First-principles data

- GaSbSe₂Te, free-standing 2D crystal, strained +1.5% along both in-plane axes: LDA+SOC theoretical VBM–CBM gap 0.15 eV
- ZrNb₃Al₂C₂ (P3m1, no. 156), at p = 1.5 GPa: r²SCAN theoretical VBM–CBM gap 0.00 eV
- Ga3Al3N5As (Cm), +2% biaxial strain in the (010) plane: PBE theoretical VBM–CBM gap 0.00 eV
- CoNiCuAl₃ (Amm2, no. 38): optB88-vdW theoretical VBM–CBM gap 0.00 eV
- GeSiO4 (C2221), -1% biaxial strain in the (010) plane: HSE06+D3(BJ) theoretical VBM–CBM gap 6.31 eV
- HfSn₄S₈Se₂ (P3m1, no. 156): HSE06@PBE theoretical VBM–CBM gap 1.36 eV
- B6P5N (Cm), +1.5% shear strain between [100] and [010]: HSE06@PBE theoretical VBM–CBM gap 2.01 eV
- KNbH₃ (Pm3̄m, no. 221), -1% biaxial strain parallel to (111): PBEsol theoretical VBM–CBM gap 0.00 eV
- BiNbTe₄ (Imma, no. 74): r²SCAN theoretical VBM–CBM gap 0.00 eV
- Ga4Al4N7P (Cm), -1.2% biaxial strain in the (010) plane: PBEsol (remark: doubtful: the gap is so narrow that the bands may be crossed or inverted) theoretical VBM–CBM gap 0.09 eV
- ordered Ga₀.₇₅Al₀.₂₅As (Amm2, no. 38), at p = 4 GPa: HSE03 theoretical VBM–CBM gap 1.49 eV [experiment: Ga0.75Al0.25As (alloy, F-43m): band gap 1.81 eV (film, 300 K, direct, reflectivity)]
- Ga3As2N (Cc): PBEsol theoretical VBM–CBM gap 0.17 eV
- Ge2SSe, sheet, +1% uniaxial strain along a shortest lattice vector: PBE theoretical VBM–CBM gap 1.08 eV
- BiTiO3 (P4mm): r2SCAN+rVV10 theoretical VBM–CBM gap 0.00 eV
- LuNi₂Si₂ (I4/mmm, no. 139): LDA theoretical VBM–CBM gap 0.00 eV
- Bi2WO6 (Cmce): HSE06@PBE theoretical VBM–CBM gap 1.84 eV
- CoNi₃Al₄ (Im3̄m, no. 229), +1% biaxial strain parallel to (001): r²SCAN theoretical VBM–CBM gap 0.00 eV
- BaK2S2 (P-3m1): B3PW91 theoretical VBM–CBM gap 4.24 eV
- SiC (P3m1): HSE06 theoretical VBM–CBM gap 2.68 eV [experiment: SiC (phase not stated): band gap 3.0 eV (300 K, hexagonal polytype, c = 15.117 A)]
- ordered Ge₀.₁₂₅Si₀.₈₇₅ (Pm, no. 6): B3PW91 theoretical VBM–CBM gap 1.45 eV
- Au₃Ag₃Sn₂ (Pmm2, no. 25), under uniaxial strain of -0.8% in the [010] direction: LDA theoretical VBM–CBM gap 0.00 eV
- Sr₂CuSbO₆ (Fm3̄m, no. 225), under uniaxial strain of +2% in the [001] direction: PBEsol theoretical VBM–CBM gap 0.00 eV
- ordered Sn₀.₅Ge₀.₅O₂ (Cmmm, no. 65): r²SCAN theoretical VBM–CBM gap 1.72 eV
- 4H-stannic sulfide: HSE06@PBE theoretical VBM–CBM gap 1.91 eV [experiment: band gap 2.22 eV (4-layer polytype, optical absorption)]